HSE03+SOC predicts that Hf2TaN3 (Immm) has a theoretical band gap of 0.00 eV.
LDA gives K2TeBr4 (No. 139) an energy of formation of -1.37 eV/atom.
r2SCAN gives YTi2N3 (No. 139) a volume of 11.3 Å³/atom.
PBEsol gives YAgS2 (No. 164) (on the lattice of YAgSe2) (remark: without LO-TO splitting) a top optical phonon of 241 cm-1.
HSE06 predicts that TaRu3Ga2 (No. 123) (remark: without LO-TO splitting) has a top optical phonon of 260 cm-1.
PBEsol gives TaNbGe (Fmmm) (+2% uniaxial strain along [001], other dimensions held) a lowest optical phonon at the zone centre (negative if imaginary) of 85.21 cm⁻¹.
MACE-MPA-0 (machine-learned potential) gives TiSi2-type RuAl2 (+1% biaxial strain in the (100) plane) a lowest optical phonon at the zone centre (negative if imaginary) of 122.3 cm⁻¹.
In experiments on Zr4Al3 (P6/mmm), the band gap is 0 eV (metallic, no gap). HSE06 gives Zr4Al3 (No. 191) a theoretical band gap of 0.00 eV.
PBEsol gives Ta2Cu (No. 139) (on the lattice of Ta2Pt) a density of states within about 0.2 eV of the Fermi level of 0.780 states/eV per atom and a mean Fermi velocity of 4.593 10⁵ m/s.
mBJ gives β-Co2As2O7 (C2/m) (at 5 GPa) a net moment of 0.55 μB/atom.
r2SCAN predicts that LiLa2CuO2Te2 (No. 115) has a static permittivity of 17.9.
PBEsol predicts that Al3PAs2 (No. 25) has a hole mass (harmonic mean over directions) of 0.395 m_e, a shear modulus (Hill average) of 41.58 GPa, a Young's modulus (Hill average) of 105.7 GPa, a Poisson's ratio (Hill average) of 0.271 and a Vickers hardness (empirical estimate) of 6.278 GPa.
LDA predicts that TiN (No. 194) (started as wurtzite) (remark: doubtful: it includes the strain energy of another functional's geometry) has an energy relative to the rocksalt structure of 160.6 meV/atom.
optB88-vdW predicts that K2Li2ZrTe4 (No. 21) has a theoretical smallest direct gap of 1.379 eV.
Experimentally, Nb5Ni (Fd-3m) at ambient pressure has a volume of 16.44 Å³/atom (diffraction). r2SCAN+rVV10 predicts that Nb5Ni (No. 65) (at 10 GPa) has a volume of 15.8 Å³/atom.
GAM gives CsScCdF6 (P312) (remark: doubtful) a hole mass (harmonic mean over directions) of 4.911 m_e.
r2SCAN+D3(BJ) gives tetragonal SnO (-3% uniaxial strain along [110], other dimensions held) a density of states within about 0.2 eV of the Fermi level of 0.048 states/eV per atom, an energy relative to the unstrained cell of 9.896 meV/atom and a uniaxial stress, positive in tension of -6.254 GPa.
HSE06+D3(BJ) gives WTiMoS6 (No. 156) a density of states within about 0.2 eV of the Fermi level of 0.113 states/eV per atom.
GFN1-xTB (tight binding) predicts that B5N3PAs (No. 44) (+0.75% shear strain between [001] and [100]) has a theoretical band gap of 1.82 eV.
MS0 gives FeNiP (No. 189) (+1.8% shear strain between [11-20] and [0001]) a net moment of 0.62 μB/atom.
AM05 predicts that K2NiF4-type Rb2ZnF4 has a lowest optical phonon at the zone centre (negative if imaginary) of 73.27 cm⁻¹.
PET-MAD-S 1.6 (machine-learned potential) gives CaGa4P4S (No. 160) an energy of formation of -0.75 eV/atom.
LDA gives Hf2VPt (No. 123) a theoretical band gap of 0.00 eV.
r2SCAN gives TiTaInC (No. 186) (on the lattice of TiVInC) a resistivity from phonons at 300 K (in the basal plane) of 18.48 μΩ cm, a resistivity from phonons at 300 K (along c) of 18.38 μΩ cm, an electron-phonon coupling constant λ of 0.259 and an electrons' mean free path at 300 K of 14.01 nm.
r2SCAN predicts that HfZrHgIn (I4/mmm) (at 15 GPa) has a volume of 19.0 Å³/atom.
r2SCAN gives Ni2CuAuSn8 (No. 139) a density of 8.389 g/cm³, a mean distance to the nearest neighbour of 2.745 Å, a lattice constant a of 6.359 Å, a lattice constant c of 13.00 Å, a mean distance from Cu to its 8 nearest neighbours of 2.780 Å and a mean distance from Au to its 8 nearest neighbours of 2.858 Å.
PBEsol gives YScSn2 (No. 6) a density of states within about 0.4 eV of the Fermi level of 0.591 states/eV per atom.
r2SCAN predicts that CaPdCoP2 (No. 22) has a net moment of 0.33 μB/atom.
Experimentally, SnPd2Cu (cabriite, Pmmm) has a density of 11.1 g/cm³ (directly measured, natural mineral). r2SCAN predicts that SnPd2Cu (No. 225) has a density of 10.66 g/cm³, a mean distance to the nearest neighbour of 2.714 Å, a lattice constant a of 6.267 Å and a mean distance from the Sn site to its 8 nearest neighbours of 2.714 Å.
HSEsol+SOC gives RhNiAs (No. 216) a theoretical band gap of 0.00 eV.
HSE06 predicts that Hf2ZrRh (P4/mmm) (+0.8% uniaxial strain along [110]) has a density of states within about 0.2 eV of the Fermi level of 0.695 states/eV per atom, a mean Fermi velocity of 4.215 10⁵ m/s, an energy relative to the unstrained cell of 0.659 meV/atom and a uniaxial stress, positive in tension of 1.277 GPa.
PBEsol gives ordered ZnS0.2Te0.8 (No. 82) (remark: doubtful) a static permittivity of 11.3.